Calculated properties

CdAgCsS2 (space group I-4m2) by evGW0@r2SCAN → calculated lowest direct bandgap 2.333 eV, optical transition energy (median) 7.280 eV; vs experiment: CdAgCsS2 (alloy, I4/mmm): band gap = 2.42 eV (diffuse reflectance)